Computed values

## B31 rhodium germanide
r²SCAN0 results
mean atomic volume: 14.6 A^3/atom
experimental value: volume = 15.01 Å³/atom (diffraction)

## K2Si2O5 (potassium disilicate) in Cc
DFT-r2SCAN results
calculated smallest direct band-gap energy E_g,dir: 5.10 eV

## powellite (calcium molybdate)
DFT-r2SCAN results
remark: of the electrons alone, at long wavelengths
refr. index: 1.94
optical anisotropy Δn: 0.00272
experimental value: refractive index = 1.974 (powellite, tetragonal, at 589 nm), size of the birefringence = 0.011 (powellite, at 589 nm)

## InSb2Se4Br in C2/m, on the r2SCAN+rVV10 structure
r²SCAN+rVV10 with independent particles and HSE06's gap, where absorption reaches 1 per μm results
remark: by direct transitions alone, 0.11 eV above the indirect gap
calculated optical gap: 1.71 eV
experimental value: band gap = 1.35 eV (UV-vis diffuse reflectance)